Simulation summary

| Crystal | Symmetry | Method | Result | experiment |
|---|---|---|---|---|
| AuNi4Ho | F-43m, no. 216 | r2SCAN | ΔH$_{f}$ -0.4 eV/atom | - |
| TiO2 | C2/m | PBEsol | atomic volume 12 Å³/atom | TiO2 (P42/mnm): volume = 10.39 Å³/atom (300 K, diffraction) |